DFT results

Q: What does DFT-PBEsol give for GeSi5 in P-3m1?
A: The V/N is 20 Å^3/atom.

Task: estimate the DFT-PBEsol result for ZrTi₅AlAs₂ in Amm2.
Answer: V/N 17 Å^3/atom

Q: What does DFT-PBEsol give for Co₄AuGa₅ in P4/mmm?
A: The V/N is 12 Å^3/atom.

Task: estimate the SevenNet-l3i5 (machine-learned potential) result for BiNbO₄ in C2/c (+0.75% (010) biaxial strain).
Answer: V/N 14 Å^3/atom
As measured, unstrained BiNbO4 (P-1) has a volume of 13.55 Å³/atom (diffraction).

Task: estimate the r2SCAN+rVV10 result for ordered Hf₀.₅Zr₀.₅Fe₂ in F-43m (-2% uniaxial strain parallel to [001]).
Answer: V/N 14 Å^3/atom

Task: estimate the EAM (force field) result for Ti₅Ta in P-62m (-1.2% uniaxial strain parallel to [0001]).
Answer: V/N 18 Å^3/atom

Q: What does DFT-r2SCAN give for Pb₂CSn in Ama2?
A: The V/N is 26 Å^3/atom.

Task: estimate the PET-OMat-S (machine-learned potential) result for Fe₃CoPdMn in P3m1.
Answer: V/N 13 Å^3/atom

Q: What does DFT-r2SCAN give for Sb₂S₃ in P2₁/m?
A: The V/N is 28 Å^3/atom.
In the lab, Sb2S3 (Pnma) shows a volume of 24.25 Å³/atom (173 K, diffraction).

Q: What does HSE06+D3(BJ) give for HfVSe2Te2 in Cm?
A: The V/N is 24 Å^3/atom.

Task: estimate the MS0 result for LaP in Pm-3m.
Answer: V/N 24 Å^3/atom
Experiment gives LaP (Fm-3m) a volume of 27.18 Å³/atom (diffraction).

Task: estimate the DFT-r2SCAN result for Pd₅PbP in P4/mmm.
Answer: V/N 16 Å^3/atom

Q: What does SG4 give for CuIn₃Sb₂Se₂ in P-4m2?
A: The V/N is 29 Å^3/atom.

Q: What does DFT-r2SCAN give for ordered Hf₀.₅Zr₀.₅Ga in I4₁md?
A: The V/N is 19 Å^3/atom.

Q: What does PET-OMAD-S+D3(BJ) (machine-learned potential) give for AsCl₅ in C2/m?
A: The V/N is 25 Å^3/atom.

Task: estimate the MACE-MPA-0 (machine-learned potential) result for Mg₄S₂SeTe in P3m1.
Answer: V/N 27 Å^3/atom

Q: What does BLYP give for In₄Al₂Sb₃As₃ in P-4m2?
A: The V/N is 33 Å^3/atom.

Task: estimate the DFT-r2SCAN result for LaAu₂O₄ in I4₁/a.
Answer: V/N 14 Å^3/atom

Task: estimate the DFT-r2SCAN result for ZrVSi2O7 in C2 (spins ferromagnetic).
Answer: V/N 12 Å^3/atom

Task: estimate the DFT-PBEsol result for Li₅Si in P-62m.
Answer: V/N 15 Å^3/atom

Q: What does r2SCAN+D3(BJ) give for Sr3Bi2Se6 in R-3m (+2.4% uniaxial strain along [1-100])?
A: The V/N is 30 Å^3/atom.

Q: What does SG4 give for HfTa2C in Cmmm?
A: The V/N is 16 Å^3/atom.

Task: estimate the PET-OMat-S (machine-learned potential) result for MoCu₂Al in P4/mmm.
Answer: V/N 13 Å^3/atom

Task: estimate the DFT-PBEsol result for RuRh₄Ni₅ in P3m1 (+0.75% (0001) biaxial strain).
Answer: V/N 12 Å^3/atom